Na2BaTi2Si4O14 (Ima2): calculated and measured properties

Volume: calculated: r2SCAN meta-GGA 12.76 Å³/atom | measured: 12.68 Å³/atom (diffraction)
Density: calculated: r2SCAN meta-GGA 3.48 g/cm³ | measured: 3.432 g/cm³ (batisite)